Computed values

FeO (iron monoxide) (space group #131)
functional: DFT (PBE)
remark: not the ground state
D(E) averaged from about 0.2 eV below to about 0.2 eV above E$_F$: 0.948 states/eV per atom
average Fermi velocity: 1.821 10⁵ m/s
spin polarization near E$_F$: -61.89 %
maximum local spin moment: 1.962 μB
experiment: FeO (Fm-3m): ordered moment 4.03 μB (for Fe, for the composition Fe₀.₉₉O, at 8 K, by neutron diffraction, on a powder)

ordered Hf$_{0.2}$Ti$_{0.8}$N (space group #166)
functional: r²SCAN+D3(BJ)
D(E) averaged from about 0.2 eV below to about 0.2 eV above E$_F$: 0.406 states/eV per atom

tetragonal zirconium(IV) oxide
functional: DFT (PBEsol)
calculated minimum direct band gap: 4.124 eV
experiment: ZrO2 (tetragonal, P42/nmc): smallest direct gap 5.87 eV (film, nanostructure, 5 nm layers in Al2O3 nanolaminate, Al2O3 absorption subtracted, optical transmission and reflection)

CaCdMo2O8 (space group I-4), +0.5% biaxial strain in the (100) plane
functional: SevenNet-l3i5 (machine-learned potential)
cell volume per atom: 13.4 A^3/atom

w-boron nitride (space group #186)
functional: optB88-vdW
hole effective mass (harmonic mean over directions): 0.705 m0

Ta2Nb2CN3 (space group I4/mmm), at 7.5 GPa
functional: LAK
D(E) averaged from about 0.2 eV below to about 0.2 eV above E$_F$: 0.438 states/eV per atom

CaCdPb intermetallic (space group #189)
functional: AM05
remark: doubtful: it includes the strain energy of another functional's geometry
formation energy: -0.41 eV/atom

YCl$_3$ (yttrium trichloride), atomically thin sheet
functional: rSCAN
ionization potential (IP): 8.81 eV

ordered Cs$_{0.5}$K$_{0.5}$Br (space group #166), at a pressure of 2 GPa
functional: DFT (PBEsol)
C$_{33}$: 29.51 GPa
C$_{44}$: 18.05 GPa
Poisson's ratio (Voigt–Reuss–Hill average): 0.348
polycrystalline longitudinal elastic wave velocity v$_l$: 2.982 km/s
speed of sound (shear waves, polycrystal): 1.440 km/s
Debye temperature from elastic wave velocities: 145.4 K

tantalum niobium vanadium nitride (TaNb$_3$VN$_5$) (space group #160)
functional: DFT (r2SCAN)
formation energy: -1.11 eV/atom

tantalum niobium chromium nitride (Ta$_3$NbCr$_2$N$_6$) (space group #6), non-spin-polarized
functional: vdW-DF-C09
D(E) averaged from about 0.4 eV below to about 0.4 eV above E$_F$: 0.592 states/eV per atom

magnesium cadmium zinc sulfide (MgCdZn$_2$S$_4$) (space group #156)
functional: DFT (PBE)
calculated minimum direct band gap: 1.601 eV

PbHfO$_3$ (lead hafnium oxide) (space group #87)
functional: DFT (PBE)
cell volume per atom: 17.5 A^3/atom
experiment: PbHfO3 (Pbam): volume 14.10 Å³/atom (100 K, diffraction)

bismuth telluride (Bi$_2$Te) (space group #129), at a pressure of 2 GPa
functional: r²SCAN+D3(BJ)
D(E) averaged from about 0.2 eV below to about 0.2 eV above E$_F$: 0.521 states/eV per atom

calcium nickel gallium germanide (Ca$_2$NiGaGe$_2$) (space group #58)
functional: DFT (PBE)
a-axis length: 10.89 Å
unit-cell parameter b: 11.39 Å
c-axis length: 4.054 Å

O$_6$Si$_2$Sn (space group #21)
functional: DFT (PBEsol)
cell volume per atom: 16.2 A^3/atom

ZrTi5N4O6 (space group Cm)
functional: DFT (PBEsol)
calculated minimum direct band gap: 1.638 eV

trigonal caesium antimony chloride (space group #150), -2.25% biaxial (11$\bar{2}$0) strain at constant perpendicular cell length
functional: BLYP
electron effective mass m*: 1.00 m0

Cl$_5$O$_4$Re$_2$ (space group #1), +1.5% biaxial (001) strain at constant perpendicular cell length
functional: r²SCAN+rVV10
net magnetization: 0.09 μB per atom

VSnS4 (space group P3m1), -2.25% biaxial strain in the (0001) plane
functional: hybrid DFT (HSE06)
calculated band-gap energy: 0.74 eV

rhombohedral barium metatitanate (space group #160), +3% (0001) biaxial strain
functional: PBE0
calculated minimum direct band gap: 5.444 eV
experiment: unstrained BaTiO3 (tetragonal, P4mm): smallest direct gap 3.05 eV (single crystal, 298 K, from k^2 extrapolation, optical absorption edge)

B27 titanium monosilicide, [010] axis strained uniaxially by +1%
functional: DFT (PBEsol)
remark: without LO-TO splitting
top zone-centre optical mode: 457 cm⁻¹

delta-hafnium(III) nitride
functional: DFT (r2SCAN)
D(E) averaged from about 0.2 eV below to about 0.2 eV above E$_F$: 0.299 states/eV per atom
average Fermi velocity: 11.09 10⁵ m/s

indium aluminum phosphide (InAl$_5$P$_6$) (space group #25), cell parameters taken from InAl$_5$As$_6$
functional: DFT (PBEsol)
hole effective mass (harmonic mean over directions): 0.466 m0
Hill shear modulus: 41.02 GPa
E$_{VRH}$: 96.86 GPa
Poisson's ratio (Voigt–Reuss–Hill average): 0.180
polycrystalline longitudinal elastic wave velocity v$_l$: 6.423 km/s